AgSc₅Se₈ (I-4); HSE; theoretical VBM–CBM gap: 1.51 eV
La6GdSe8 (Fm-3m), -1.2% biaxial strain in the (001) plane; HSE; theoretical VBM–CBM gap: 0.00 eV
Al₄Ga₃LiCa₂ (P-4m2); HSE; theoretical VBM–CBM gap: 0.00 eV
AgH4WNTe4 (I-4); DD-RSH-CAM; theoretical VBM–CBM gap: 1.08 eV
ScCrW4 (Cm); r²SCAN+rVV10; theoretical VBM–CBM gap: 0.00 eV
Cd₂ZnV (P4/mmm); PBEsol+DMFT; theoretical VBM–CBM gap: 0.00 eV
ordered CrSb₀.₂₅P₁.₇₅ (P1), at a pressure of 10 GPa; GGA-PBEsol; theoretical VBM–CBM gap: 0.00 eV
Zn₃Pd₂ (P-3m1), +3% biaxial strain in (0001), no Poisson relaxation; HSE; theoretical VBM–CBM gap: 0.00 eV
Ni₃Pt₄Cr (I4/mmm), -1.2% uniaxial deformation along [001]; HISS; theoretical VBM–CBM gap: 0.00 eV
zinc thiogallate (ZnGa₂S₄) (Fd-3m); GW (G₀W₀@PBEsol); theoretical VBM–CBM gap: 2.26 eV
ordered HgSe₀.₅Te₀.₅ (P3m1); HSE; theoretical VBM–CBM gap: 0.00 eV
Na2AgTlF6 (R3), -3% biaxial strain in the (11-20) plane; HSE; theoretical VBM–CBM gap: 2.88 eV
Au₂Ge (Fm-3m); r²SCAN; theoretical VBM–CBM gap: 0.00 eV
La₂SrTe₂F₄ (I4/mmm), +2% uniaxial deformation along [001]; HSE12s; theoretical VBM–CBM gap: 1.32 eV
CoTaScSi₂ (C2/m), +2% (010) biaxial strain; r²SCAN; theoretical VBM–CBM gap: 0.00 eV
Re₇V₂ (P-3m1); HSE; theoretical VBM–CBM gap: 0.00 eV
HfSn₃O₈ (C222), at the lattice parameters of Sn₃GeO₈; BLYP; theoretical VBM–CBM gap: 3.27 eV
Ni₄Ti₃ (R-3), at a pressure of 12 GPa; MS0; theoretical VBM–CBM gap: 0.00 eV
SnPb₂S₂Te (P-3m1); HSE; theoretical VBM–CBM gap: 0.60 eV
CuPd₄Pt₃ (I4/mmm), at a pressure of 15 GPa; HSE; theoretical VBM–CBM gap: 0.00 eV
Ga₈CuMnRh₆ (I4/mmm); r²SCAN; theoretical VBM–CBM gap: 0.00 eV
PdCo (Pmma), at a pressure of 20 GPa; LDA; theoretical VBM–CBM gap: 0.00 eV; vs observed: Pd0.5Co0.5 (alloy) at ambient pressure: band gap 0 eV (metallic, no gap)
Rh6Zn3Al2Ga (Cmmm); HSE12; theoretical VBM–CBM gap: 0.00 eV
AlSF (P2₁/m); rev-vdW-DF2; theoretical VBM–CBM gap: 4.18 eV
Y₂SbTe (Fd-3m); r²SCAN; theoretical VBM–CBM gap: 0.00 eV
AuFeZr₂ (Pmc2₁); HSE; theoretical VBM–CBM gap: 0.00 eV
BiScO₄ (Cmmm), -0.5% (010) biaxial strain; MN12-SX; theoretical VBM–CBM gap: 2.27 eV
AsH₄Br (P4/nmm), at the lattice parameters of PH₄Br; GLLB-SC; theoretical VBM–CBM gap: 6.52 eV
GaCuY (C2/m); HSE; theoretical VBM–CBM gap: 0.00 eV
C18H10Cl2O2S2 (P-1), at 0.5 GPa; r²SCANh; theoretical VBM–CBM gap: 1.97 eV; vs observed: C18H10Cl2O2S2 (P-1) at ambient pressure: optical gap 2.08 eV (295 K, optical spectroscopy)
ordered Mg₀.₂₅Cd₀.₂₅Hg₀.₅Se (Fmm2); GGA-PBEsol; theoretical VBM–CBM gap: 0.18 eV
Ni₃PdZr₂HfSb₄ (Pm), +0.8% (001) biaxial strain; r²SCAN; theoretical VBM–CBM gap: 0.00 eV